Crystal	Space group	Case	Functional	Remark	Result	expt.
SnSi2Ge3	Cm	neutral Si-on-Ge antisite (next to 1 Ge, 1 Si and 2 Sn), 36-atom cell	HSE03	-	calculated widest band gap in the vicinity of the Fermi level 0.813 eV; calculated occupied-unoccupied gap 0.813 eV	-
rhombohedral GeBiSbSe₄	R3m	-	LDA	doubtful	me* 0.17 m_0	-
Hf2ZrCN2	P-3m1	(10-10) surface, 8.4 Å film	optB88-vdW	-	density of states N(E) averaged over approximately EF ± 0.2 eV 0.327 states/eV per atom	-
orthorhombic Al₃P₂As(010) surface	Imm2	thickness t = 11.8 Å	PBE	-	VBM depth below vacuum 5.5 eV	-
rhombohedral MnZn₄Se₅(112̄0) surface	R3m	thickness t = 4.1 Å	r2SCAN	-	net magnetization 0.5 μB per atom	-
hexagonal LaY₂	P6̄m2	-	revPBE	-	density of states N(E) averaged over approximately EF ± 0.4 eV 1.686 states/eV per atom	-
tetragonal InPS₄	I4̄	Si incorporated on the P sublattice, substituted fraction x = 1/8	PBEsol	-	calculated widest band gap in the vicinity of the Fermi level 2.254 eV; calculated occupied-unoccupied gap 0.000 eV	undoped InPS4 (I-4): band gap = 3.44 eV
wurtzite CdO(101̄0) surface	-	thickness t = 12.6 Å	PBE+D3(BJ)	-	VBM depth below vacuum 5.6 eV	-